Computed values

formula, theory, V/N [Å3/atom], experiment
B1 potassium hydride, DFT-PBEsol, 21.7, volume 23.15 Å³/atom (diffraction)